Simulation summary

SrTaNb$_2$O$_6$ in Amm2 by DFT (PBEsol) -> calculated density 7.290 g/cm3, average nearest-neighbour interatomic distance 2.036 Å, a 2.918 Å, lattice constant b 11.71 Å, c-axis lattice parameter 7.335 Å, ⟨d$_{NN}$⟩ (Sr site, 12-fold coordination) 2.808 Å
platinum(IV) sulfide in P$\bar{3}$m1, +1% uniaxial strain along [1-100] by GFN1-xTB (tight binding) -> strain energy -193.2 meV/atom, stress along the uniaxial loading direction (positive for tension) -2.903 GPa
In5Au2Sb7 in R3m by AM05 -> electronic DOS in a window of about ±0.4 eV centered on the Fermi energy 0.300 states/eV per atom
silver niobium oxide in P4/mbm, +1% biaxial strain in the (001) plane by MACE-MPA-0 (machine-learned potential) -> cell volume per atom 12.9 Å³ per atom [measured: unstrained AgNbO3 (Pbcm): volume = 12.15 Å³/atom (292 K, diffraction)]
NiMoP$_2$ in P6$_3$/mmc, +1.2% uniaxial strain along [0001] by DFT (PBE) (remark: without LO-TO splitting) -> highest-frequency Γ mode without LO–TO splitting 380 cm^-1
NbReS$_4$ in P$\bar{6}$m2 by rev-vdW-DF2 -> heat of formation -0.83 eV atom⁻¹
delta′-niobium mononitride by PET-MAD-S 1.6 (machine-learned potential) -> cell volume per atom 10.7 Å³ per atom [measured: volume = 10.55 Å³/atom (diffraction)]
TaMo$_3$S$_5$Se$_3$ in Pm, +0.75% uniaxial strain along [001] by PBE+rVV10L -> electronic DOS in a window of about ±0.4 eV centered on the Fermi energy 0.234 states/eV per atom